| compound | space group | measured | functional | net moment [μB/atom] |
|---|---|---|---|---|
| Ba4Bi3LiO12 | Im-3m, #229 | - | HSE06 | 0.00 |
| As2Mn2Zn | P42/nmc, #137 | - | r²SCAN+rVV10 | 0.00 |
| B4MgNb3Ni2 | Pmmm, #47 | - | PBE | 0.00 |
| CuMn2Sb4Sr2 | P4mm, #99 | - | r²SCAN | 0.00 |
| H3LuO3 | R3c, #161 | - | r²SCAN+D4 | 0.00 |
| AlBa3O | Pm-3m, #221 | - | r²SCAN+rVV10 | 0.15 |
| chalcopyrite CuGaS2 | I-42d, #122 | - | PBE | 0.00 |
| I6K2Tc | I4/m, #87 | - | r²SCAN+rVV10 | 0.00 |
| Cd3KLiO4 | Cm, #8 | - | r²SCAN | 0.00 |
| MnFeCl6 | P31 | - | r²SCAN+U+rVV10 | 0.12 |
| AsKNiO4 | R-3, #148 | - | r²SCAN+U | 0.00 |
| IrPSe | Pca21, #29 | - | HSE06+D3 | 0.00 |
| LiTl2FeCl6 | P21/c | - | r²SCAN+U+rVV10 | 0.00 |
| Al2Ru | I4/mmm, #139 | - | r²SCAN | 0.00 |
| Li5Ni3Cu12 | R3m | - | r²SCAN | 0.00 |
| KYThTe4 | P21/m | - | r²SCAN+rVV10 | 0.00 |
| AlBaHfLaO6 | F-43m, #216 | - | r²SCAN | 0.00 |
| Br5Cs3Mn | Cmcm, #63 | - | r²SCAN+rVV10 | 0.00 |
| AsKMn4Se3 | Pmc21, #26 | - | r²SCAN | 0.00 |
| CoFe3O8Sc2 | Imm2, #44 | - | r²SCAN+U | 0.21 |
| Br2CsISn | P4/mbm, #127 | - | r²SCAN+rVV10 | 0.00 |
| HfO3Pb | R3c, #161 | - | PBE | 0.00 |
| Cs2RbBiCl6 | P21/c | - | r²SCAN+rVV10 | 0.00 |
| FeO4S | Pnma, #62 | - | r²SCAN+U | 0.00 |
| NiO6Sr2W | I4/m, #87 | - | r²SCAN+U | 0.00 |
| Ba3Br3Ir | Pm-3m, #221 | - | r²SCAN+rVV10 | 0.00 |
| double perovskite Ca2NiO6Os | - | saturation moment per atom = 0.048 μB (powder, 5 K, SQUID hysteresis loop to 5 T) | r²SCAN+U | 0.00 |
| TiSnF8 | P-1 | - | r²SCAN+rVV10 | 0.00 |
| KNaU2O6 | Pmc21 | - | r²SCAN+U | 0.00 |
| TlCuMgSe2 | Cccm | - | PBEsol | 0.00 |
| Bi2Mn2Ni | P63mc, #186 | - | r²SCAN | 1.63 |
| La2LiO6Os | C2/m, #12 | - | HSE06 | 0.00 |